Comparing methods with experiment: electronic dielectric constant

PbF2 (Fm-3m). Calculations give 3.287 with DFT-PBE, 3.18 with DFT-r2SCAN and 3 with PBE0. Measurements give 2.9 (fluorite, approximate value).

defect chalcopyrite CdGa2S4 (I-4). Calculations give 6.099 with DFT-PBEsol, 5.36 with DFT-r2SCAN and 5.13 with DFT-HSE06. In the lab it is 6.2 (along c, 300 K).

rock-salt SnTe (Fm-3m). Calculations give 53 with HSEsol, 38.1 with BLYP and 43.8 with DFT-HSE06. In the lab it is 45 and 46.3 (cubic, 298 K).

Gd2CuO4 (I4/mmm). Calculations give 5.11 with r2SCAN with independent particles and HSE06's gap, on the r2SCAN structure, 5.73 with r2SCAN+U with independent particles and r2SCAN+U's gap, on the r2SCAN+U structure and 4.69 with HSE06, on the structure from r2SCAN+U. Measurements give 5.9 (single crystal, in the basal plane, 300 K, infrared reflectance).

CaSe (Fm-3m). Calculations give 6.028 with DFT (LDA). In the lab it is 5.1 (rock-salt).

shcherbinaite (V2O5). Calculations give 4.71 with DFT-HSE06, 5.457 with DFT-PBEsol and 5.01 with DFT-r2SCAN. Measurements give 4.

MgAl2O4 spinel (Fd-3m). Calculations give 3.069 with DFT-PBE, 2.86 with PBE0 and 2.9 with DFT-r2SCAN. In the lab it is 2.96 (square of refractive index), 2.95 (square of refractive index, labelled sodium D line), 3 (square of refractive index) and 2.77 (300 K, infrared reflectance).

chalcopyrite ZnSiAs2 (I-42d). Calculations give 10 with PBE0, 10.98 with DFT-r2SCAN and 12.9 with DFT (LDA). In the lab it is 10.308 (in the basal plane) and 10.475 (along c).